{"compound": "Rh1 Ru9", "space_group": "P-6m2", "system": "biaxially strained by -1% in the (0001) plane", "method": "SevenNet-0 (machine-learned potential)", "energy relative to the unstrained cell [meV/atom]": 1.540, "mean in-plane stress, positive in tension [GPa]": -1.698}
{"compound": "Cu1 S3 Ta1", "space_group": "Amm2", "method": "PBE", "calculated band gap [eV]": 0.0, "measured": "Cu1 S3 Ta1 (Pnma): optical gap = 1.0 eV (roughly, at an unstated temperature, by diffuse reflectance, on a powder)"}
{"compound": "PbSiP2", "space_group": "R3m", "system": "+1.6% biaxial strain in the (0001) plane", "method": "GW (G0W0@PBE)", "calculated band gap [eV]": 0.8}
{"compound": "Ge1 S1 Se1", "system": "two-dimensional crystal", "method": "PBE", "remark": "doubtful", "ionization potential [eV]": 6.3}
{"compound": "marcasite-type ruthenium diantimonide", "system": "biaxially strained by +1.2% in the (001) plane", "method": "PBE", "energy relative to the unstrained cell [meV/atom]": 5.672, "mean in-plane stress, positive in tension [GPa]": 3.458}
{"compound": "Al1 Ga1 In2 S6", "space_group": "R3", "method": "MACE-MPA-0 (machine-learned potential)", "lowest optical phonon at the zone centre (negative if imaginary) [cm⁻¹]": 67.85}
{"compound": "Bi1 Li1 Pt1 Rh1", "space_group": "F-43m", "method": "PBEsol", "remark": "doubtful: the average over energy may be far from the value at the Fermi level itself, and can even change the other way", "density of states within about 0.2 eV of the Fermi level [states/eV per atom]": 0.882}
{"compound": "Ge1 Si1", "space_group": "R-3m", "method": "SevenNet-0 (machine-learned potential)", "volume [Å³ per atom]": 22}
{"compound": "Re1 W1", "space_group": "Cmmm", "method": "r²SCAN", "density of states within about 0.2 eV of the Fermi level [states/eV per atom]": 0.749, "mean Fermi velocity [10⁵ m/s]": 7.429}
{"compound": "In2 N4 Sc1 Y1", "space_group": "P2/m", "method": "LDA", "shear modulus (Hill average) [GPa]": 103.6, "Young's modulus (Hill average) [GPa]": 264.2}
{"compound": "Al1 In1 P1 Sb1", "space_group": "Pmm2", "method": "MACE-MPA-0 (machine-learned potential)", "shear modulus (Hill average) [GPa]": 25.93, "Young's modulus (Hill average) [GPa]": 68.02, "Poisson's ratio (Hill average)": 0.311, "Vickers hardness (empirical estimate) [GPa]": 3.916, "longitudinal speed of sound in a polycrystal [km/s]": 4.626, "transverse speed of sound in a polycrystal [km/s]": 2.420}
{"compound": "Co1 Ni1 Ru1", "space_group": "Cm", "system": "biaxially strained by +2.4% in the (100) plane", "method": "PBEsol", "remark": "doubtful", "net magnetic moment [μB per atom]": 0.6}
{"compound": "F4 Mn1 Sr1", "space_group": "I4/mcm", "method": "PBE", "remark": "doubtful: the cell is unstable against strain in DFT", "elastic constant C11 [GPa]": 89.21, "elastic constant C12 [GPa]": 32.44, "elastic constant C13 [GPa]": 38.59, "elastic constant C33 [GPa]": 118.8, "elastic constant C44 [GPa]": -19.80}
{"compound": "Mo1 N2 Ta1", "space_group": "P-6m2", "system": "external pressure of 2 GPa", "method": "BLYP", "calculated band gap [eV]": 0.0}
{"compound": "Cu3 Ir1", "space_group": "Cmmm", "method": "PW91", "remark": "doubtful: it includes the strain energy of another functional's geometry", "formation energy [eV per atom]": 0.1}
{"compound": "KErH2", "space_group": "P-3m1", "method": "MACE-MPA-0 (machine-learned potential)", "volume [Å³ per atom]": 22}